## tin carbide [P3m1]
vdW-DF-cx results
remark: doubtful: it includes the strain energy of another functional's geometry
formation energy: 1.2 eV per atom

## CsKTeCl₆ [F4̄3m], +4.5% biaxial strain in the (111) plane, other dimensions held
PBE results
⟨dNN⟩: 2.796 Å
shortest bond length from Cs to its first coordination sphere: 3.776 Å
largest Cs–ligand distance in the first coordination shell: 3.907 Å

## bcc potassium
PBE results
a: 5.283 Å
calculated density: 0.881 g/cm3
⟨dNN⟩: 4.575 Å
minimum distance from K to any other atom: 4.575 Å
experimental value: a = 5.33 Å (bcc, 300 K), density 860 kg/m³, or 0.86 g/cm³ (at STP)

## Cd2InN [Cmcm]
revPBE results
density of electronic states g(E) within roughly 0.2 eV on either side of the Fermi level: 0.258 states/eV per atom

## ordered AlSe₀.₆₂₅S₀.₃₇₅ [Pm], +0.8% biaxial strain in the (001) plane
optB88-vdW results
harmonic average of the effective mass of holes over crystal directions: 0.476 mₑ

## Tl₂PBr [P4/mmm]
SevenNet-0 (machine-learned potential) results
bulk modulus B0: 42 GPa

## Mn2Fe3 [Fmmm], -1.2% biaxial strain in the (001) plane
optB88-vdW results
net spin moment: 1.5 μB per atom

## In₂PBr, sheet, -1.2% biaxial strain in its plane
HSE06@PBE results
remark: doubtful: the k-points may have missed a band edge, or a crossing of bands
calculated bandgap: 0.6 eV

## LuAgPF [R3m]
PBE+D3(BJ) results
atomic volume: 16 A^3/atom

## rock-salt KBr [Fm-3m]
PBEsol+D3(BJ) results
effective mass of electrons: 0.37 mₑ
experimental value: electron mass 0.7 m_e (polaron mass, low temperature, cyclotron resonance)

## ordered Ta₀.₅Nb₀.₅VO₅ [Pm], +1.2% biaxial strain in the (100) plane
PET-OMAD-S (machine-learned potential) results
atomic volume: 13 A^3/atom

## YGaAl₂N₄ [P3m1], -3% uniaxial strain along [0001], other dimensions held
PBE results
⟨dNN⟩: 1.934 Å
shortest bond length from Y to its first coordination sphere: 2.110 Å
largest Y–ligand distance in the first coordination shell: 2.305 Å

## MnFe₂Pd₄Ni₅ [Pmm2]
WC results
net spin moment: 1.2 μB per atom

## ZrTi₂ [P6/mmm]
SevenNet-0 (machine-learned potential) results
lowest Γ-point phonon frequency excluding acoustic modes (imaginary reported as negative): -57.64 1/cm

## marcasite iron disulfide, +0.8% uniaxial strain along [001]
r2SCAN results
atomic volume: 14 A^3/atom
experimental value: unstrained FeS2 (Pnnm): volume 13.61 Å³/atom (diffraction)

## TaIrCo₂ [P4/mmm]
PBEsol results
bulk modulus B0: 298 GPa

## Zn₃S₂Se [P3m1], -2.4% biaxial strain in the (11-20) plane
PBE+D3(BJ) results
effective mass of electrons: 0.15 mₑ

## NiAg [R3̄m]
PET-OMat-S (machine-learned potential) results
remark: without LO-TO splitting
maximum zone-center phonon frequency (no LO-TO splitting): 236 1/cm

## CuH₂N [I4̄], at 2 GPa
r2SCAN results
calculated density: 3.401 g/cm3
⟨dNN⟩: 1.261 Å
mean radius of the first coordination shell around the copper site: 2.550 Å

## molybdenum diselenide, sheet
GFN1-xTB (tight binding) results
lowest Γ-point phonon frequency excluding acoustic modes (imaginary reported as negative): 140.3 1/cm

## ZnSiN2 [R3m], +2.4% biaxial strain in the (0001) plane
PBEsol results
strain energy Es: 14.50 meV atom⁻¹
⟨σ∥⟩ (tension positive): 9.097 GPa

## AlCNi₃ [Pm3̄m], -2.25% biaxial strain in the (001) plane
PBE results
atomic volume: 10 A^3/atom

## ordered Ca₀.₅Sr₀.₅SnO₃ [P4/mmm]
LAK results
effective mass of electrons: 0.25 mₑ

## aluminum chloride, sheet, +1% biaxial strain in its plane
r2SCAN results
CBM depth below vacuum: 2.1 eV

## NbMoAs₂ [Pmm2]
PET-OMAD-S (machine-learned potential) results
atomic volume: 16 A^3/atom

## lithium niobate [C2/m], +0.5% uniaxial strain along [010]
PBEsol results
atomic volume: 12 A^3/atom
experimental value: unstrained LiNbO3 (R3c): volume 10.62 Å³/atom (293 K, diffraction)

## inverse perovskite La₃InN
PBEsol results
bulk modulus B0: 75 GPa

## HfSSe [P3m1]
PBE+D3(BJ) results
G_VRH: 27.39 GPa
VRH Young's modulus: 66.36 GPa
C11: 132.9 GPa
C12: 25.64 GPa
C13: 8.67 GPa

## B₆Sb [R3̄m]
PBEsol results
lowest Γ-point phonon frequency excluding acoustic modes (imaginary reported as negative): 157.6 1/cm
⟨ε∞⟩: 8.554
mean long-wavelength refractive index: 2.925
birefringence (ne − no): 0.102

## cubic SrTiO3 [Pm-3m], +1% uniaxial strain along [001]
r2SCAN results
effective mass of electrons: 0.60 mₑ
experimental value: SrTiO3 (Pm-3m): electron mass 1.8 mₑ (roughly, a density-of-states mass, at light doping, below 9 K, from the electronic specific heat, on Nb-doped single crystals)

## ordered InP₀.₄As₀.₄Sb₀.₂ [Imm2], -1.5% biaxial strain in the (001) plane
GFN1-xTB (tight binding) results
strain energy Es: 2.137 meV atom⁻¹
⟨σ∥⟩ (tension positive): -0.806 GPa

## 15R-silicon carbide, +2.4% biaxial strain in the (0001) plane
PBE results
harmonic average of the effective mass of holes over crystal directions: 0.515 mₑ
experimental value: unstrained SiC (α, P63mc): hole mass 1 m_e (weighted average)